Simulation summary

| Compound | Space group | Case | Functional | Remark | Result | expt. |
|---|---|---|---|---|---|---|
| ferroelectric orthorhombic hafnium oxide | - | - | DFT-r2SCAN | without LO-TO splitting | highest phonon wavenumber at q = 0 (without LO–TO splitting) 753 cm^-1 | HfO2 (P21/c): highest zone-centre phonon = 773 cm⁻¹ (Raman scattering) |
| La2Au4ZnGaIn2 | C222 | - | DFT-PBEsol | - | formation energy -0.59 eV atom⁻¹ | - |
| MgZr2Zn | P4/mmm | - | DFT-PBEsol | - | bulk modulus 88 GPa | - |
| Ti4Mg3 | P6/mmm | - | rMS-RPBEl | - | density of states within about 0.2 eV of the Fermi energy 1.566 states/eV per atom | - |
| ScIn2AlO6 | C2/m | - | MACE-MPA-0+D3(BJ) (machine-learned potential) | - | bulk modulus 170 GPa | - |
| Sn2SeS | C2/m | - | DFT-r2SCAN | without LO-TO splitting | highest phonon wavenumber at q = 0 (without LO–TO splitting) 191 cm^-1 | - |
| MgHg5SSe5 | Cm | - | N12 | - | density of states within about 0.4 eV of the Fermi energy 0.110 states/eV per atom | - |
| Sc2InAlN4 | P3m1 | under an applied pressure of 8 GPa | DFT-r2SCAN | - | lattice parameter a 3.603 Å; cell parameter along the c axis 8.851 Å; ρ_calc 4.803 g cm⁻³; average nearest-neighbour interatomic distance 2.055 Å; min. In–1NN distance 2.080 Å; longest In–X distance (X = first-shell neighbor) 2.413 Å | - |
| HgBe3S2Te2 | P3m1 | - | DFT-PBEsol | without LO-TO splitting | highest phonon wavenumber at q = 0 (without LO–TO splitting) 674 cm^-1 | - |
| VMo | Cmm2 | in the unit cell of NbMo | DFT (LDA) | - | density of states within about 0.2 eV of the Fermi energy 1.125 states/eV per atom | - |
| Au2Al2SSe3 | C2 | - | rVV10+U | - | calculated VBM–CBM gap 1.61 eV | - |
| In3P2As | C222 | - | PBEsol+D3 | - | calculated minimum direct energy gap 0.191 eV | - |
| K3ScNb2O8 | P-3m1 | - | MACE-MPA-0 (machine-learned potential) | - | isotropic shear modulus μ (Hill approximation) 23.70 GPa; VRH Young's modulus 59.29 GPa; elastic stiffness c11 89.40 GPa; elastic stiffness c12 27.80 GPa; elastic stiffness c13 8.21 GPa; elastic stiffness c33 91.23 GPa | - |
| HfInSeS | R3m | - | DFT-PBEsol | - | calculated VBM–CBM gap 0.00 eV | - |
| L21 TiCu2Al | - | - | optB88-vdW | - | density of states within about 0.2 eV of the Fermi energy 0.447 states/eV per atom; average electron speed at the Fermi level 4.734 10⁵ m/s | - |
| MgScCuSn | F-43m | - | BLYP | without LO-TO splitting | highest phonon wavenumber at q = 0 (without LO–TO splitting) 232 cm^-1 | - |
| Na2BiInSe4 | P2/m | - | DFT-r2SCAN | - | conduction-band effective mass 0.20 m_0 | - |
| InTaSe4 | P2/c | - | DFT-PBEsol | - | average volume per atom 24.1 Å^3/atom | - |
| In2Al3P4Sb | R3m | (11-20) biaxial strain, ε = +1% | DFT-HSE06 | - | relative change in the (11-20) interplanar spacing -0.607 % | - |
| Cs2SnCl2Br2 | I4/mmm | - | SevenNet-0 (machine-learned potential) | - | average volume per atom 41.3 Å^3/atom | - |
| HgHf2Ti | P4/mmm | - | DFT-PBEsol | doubtful | density of states within about 0.2 eV of the Fermi energy 0.947 states/eV per atom | - |
| PNO2F6 | C2/m | - | rVV10 | - | formation energy -1.84 eV atom⁻¹ | - |
| HfTi2Li3 | P4/mmm | - | DFT-PBEsol | - | calculated VBM–CBM gap 0.00 eV | - |
| Ru3ZrSi2 | P-3m1 | - | PET-OMAD-S (machine-learned potential) | - | formation energy -0.75 eV atom⁻¹ | - |
| Ca2AgZn | P4/mmm | - | optB88-vdW | - | calculated VBM–CBM gap 0.00 eV | - |
| Lu2PdAg | P4/mmm | - | HSE03 | - | average volume per atom 21.7 Å^3/atom | - |
| MgHgZn2Te4 | Cm | - | AM05 | - | formation energy -0.43 eV atom⁻¹ | - |
| HfRuIrAl | F-43m | -1% uniaxial deformation along [111] | DFT-r2SCAN | - | lattice parameter a 6.232 Å; ρ_calc 13.69 g cm⁻³; average nearest-neighbour interatomic distance 2.673 Å; min. Al–1NN distance 2.671 Å; longest Al–X distance (X = first-shell neighbor) 2.708 Å; average Poisson strain 0.269 % | - |
| Ir6Zn3ZrAl2 | Immm | +1.5% biaxial strain in the (100) plane | optB88-vdW | - | calculated VBM–CBM gap 0.00 eV | - |
| K3SbSe3 | R3m | - | DFT-PBEsol | - | bulk modulus 15 GPa | - |
| Li2CaThTe4 | P2/m | - | DFT-PBEsol | - | average volume per atom 28.9 Å^3/atom | - |
| TiAgAu | I4mm | - | WC | - | magnetization M 0.14 μB per atom | - |